DFT results

PBEsol gives the (10-10) surface of Sc2VMoC4 (space group P63/mmc) an E_surf of 2.18 J/m2. r2SCAN+U with independent particles and r2SCAN+U's gap, where absorption reaches 1 per μm predicts that rhombohedral Ag₂CoFeO₄ (space group R3̄m) (gap: own, wavelength: 193, thickness: 500) (remark: by direct transitions alone, 0.25 eV above the indirect gap) has an absorption onset (α = 1 μm⁻¹) of 1.92 eV. r2SCAN+U+rVV10 gives β-TiCl₃ (space group P6₃/mcm) a volume per atom of 24.5 Å³ per atom. Experimentally, TiCl3 (P63/mcm) has a volume of 24.77 Å³/atom (diffraction). r2SCAN+rVV10 predicts that rhombohedral NaCu₃S₂ (space group R3̄m) has a magnetic moment of 0.00 μB/atom. HSE06 gives calcite-type FeBO₃ (wavelength: 193) a 193 nm refractive index calculated with the HSE06 hybrid functional of 1.63 and a double refraction at 193 nm calculated from HSE06 hybrid-functional bands of 0.121. Boltzmann equation in r2SCAN gives chalcopyrite BeSiN₂ (temperature: 300) an orientationally averaged κ_lat at room temperature from r2SCAN of 179.4 W m⁻¹ K⁻¹, a lowest directional κ_L at room temperature (r2SCAN, phonon BTE) of 166.56 W m⁻¹ K⁻¹, a r2SCAN Boltzmann-transport lattice thermal conductivity anisotropy (highest/lowest direction) at room temperature of 1.23, a r2SCAN BTE mode-averaged phonon linewidth normalized by frequency at room temperature of 0.15 % and an off-diagonal share of the lattice thermal conductivity at room temperature from r2SCAN Boltzmann transport of 0.35 %. r²SCAN predicts that orthorhombic YSc₄O (space group Cmcm) has a rigidity modulus of 43 GPa and a Young's modulus of elasticity of 106 GPa. r2SCAN, quasi-harmonic to first order gives ε-Cu3Sn (space group Pmmn) a r2SCAN-calculated average linear thermal expansivity at room temperature of 19.3 ppm/°C, a thermodynamic Gruneisen parameter γ_th at room temperature from the r2SCAN meta-GGA of 2.43 and a (∂P/∂T)_V at room temperature (r2SCAN) of 6.92 MPa/K. Experimentally, it has a linear thermal expansion coefficient of 19 10⁻⁶/K (orthorhombic Cu3Ti type). a model fitted to full electron-phonon transport (PBEsol, on bands fitted to HSE06's, with spin-orbit coupling) predicts that BeGeN2 (space group P-4m2) (carriers: holes) has an optimised power factor S²σ for hole doping (directional mean, model calibrated on full matrix elements) of 22 μW/(cm K²). r²SCAN gives SrZrTeO6 (space group P312) a maximum directional lattice thermal conductivity at room temperature from the Boltzmann transport equation with r2SCAN of 6.03 W m⁻¹ K⁻¹. the Boltzmann equation for a metal (r2SCAN, scaled by Ziman's formula, with PBEsol's spin-orbit correction) gives tetragonal TaMoN (space group P4/nmm) (spin-orbit: if heavy) a phonon-limited resistivity at 77 K from the Ziman formula (r2SCAN, including any spin-orbit correction) of 1.77 uOhm cm. r2SCAN+rVV10, with independent particles gives orthorhombic Ag₂Te₃ (space group Fdd2) an optical constant k of the film at 365 nm of 2.17 and a Re(ñ) of the film at 365 nm of 2.21.